{"compound": "copper rhodium telluride (CuRhTe₄)", "space_group": "P2/m, monoclinic", "method": "r2SCAN0", "total magnetic moment per atom [μB/atom]": 0.00}
{"compound": "scandium chloride (ScCl₃)", "space_group": "C2/m, monoclinic", "method": "r2SCAN+rVV10", "total magnetic moment per atom [μB/atom]": 0.00}
{"compound": "In2Ti5N3", "space_group": "R-3m", "method": "r²SCAN", "total magnetic moment per atom [μB/atom]": 0.00}
{"compound": "cesium copper nickel fluoride (Cs₂Cu₃NiF₁₀)", "space_group": "P-1, triclinic", "method": "r2SCAN+U", "total magnetic moment per atom [μB/atom]": 0.06}
{"compound": "ilmenite AgSbO3", "space_group": "R-3", "method": "r²SCAN", "total magnetic moment per atom [μB/atom]": 0.00}
{"compound": "L12 Pt₃Lu", "method": "r²SCAN", "total magnetic moment per atom [μB/atom]": 0.00}
{"compound": "NbFeAl", "space_group": "Amm2", "method": "r²SCAN", "total magnetic moment per atom [μB/atom]": 0.32}
{"compound": "hafnium niobium hydride (HfNb₂H₄)", "space_group": "I4₁/a, tetragonal", "method": "PBEsol", "total magnetic moment per atom [μB/atom]": 0.00}
{"compound": "Na2BSO4F3", "space_group": "P-1", "method": "r²SCAN", "total magnetic moment per atom [μB/atom]": 0.00}
{"compound": "Nb₂Se₂S", "space_group": "P2₁/m, monoclinic", "method": "r²SCAN", "total magnetic moment per atom [μB/atom]": 0.00}
{"compound": "barium silver selenide (BaAg₂Se₂)", "space_group": "P-3m1, trigonal", "method": "r2SCAN+rVV10", "total magnetic moment per atom [μB/atom]": 0.00}
{"compound": "rhombohedral GeTe", "method": "rev-vdW-DF2", "total magnetic moment per atom [μB/atom]": 0.00}
{"compound": "spinel Mg₂GeO₄", "method": "r²SCAN", "total magnetic moment per atom [μB/atom]": 0.00}
{"compound": "GaS", "space_group": "R-3m", "method": "r2SCAN+rVV10", "total magnetic moment per atom [μB/atom]": 0.00}
{"compound": "RhGe", "space_group": "Pnma", "method": "PBEsol", "total magnetic moment per atom [μB/atom]": 0.00}
{"compound": "In₂Te₂S", "space_group": "Imm2, orthorhombic", "method": "r2SCAN+rVV10", "total magnetic moment per atom [μB/atom]": 0.00}
{"compound": "pyrochlore Mn₂Lu₂O₇", "expt.": "saturation moment per atom = 0.4727 μB (powder, 5 K, magnetization versus field)", "method": "HSE06", "total magnetic moment per atom [μB/atom]": 0.55}
{"compound": "intermetallic Li₂Ni₃Zn₄", "space_group": "P-3m1, trigonal", "method": "PBEsol", "total magnetic moment per atom [μB/atom]": 0.00}
{"compound": "barium ruthenium oxide (Ba₂Ru₂O₇)", "space_group": "Fd-3m, cubic", "method": "r²SCAN", "total magnetic moment per atom [μB/atom]": 0.03}
{"compound": "lithium molybdenum sulfide (Li₂Mo₃S₄)", "space_group": "P1, triclinic", "method": "r2SCAN+rVV10", "total magnetic moment per atom [μB/atom]": 0.00}
{"compound": "radium chromium sulfide (Ra₃CrS₅)", "space_group": "P6₃/mcm, hexagonal", "method": "r²SCAN", "total magnetic moment per atom [μB/atom]": 0.00}
{"compound": "ordered MgTe₀.₅S₀.₅", "space_group": "I-42d, tetragonal", "method": "r2SCAN+rVV10", "total magnetic moment per atom [μB/atom]": 0.00}
{"compound": "lutetium manganese titanium oxide (Lu₂MnTiO₆)", "space_group": "P2₁/c, monoclinic", "method": "HSE06", "total magnetic moment per atom [μB/atom]": 0.00}
{"compound": "lanthanum tin selenide (La₂SnSe)", "space_group": "R-3m, rhombohedral", "method": "r2SCAN+rVV10", "total magnetic moment per atom [μB/atom]": 0.00}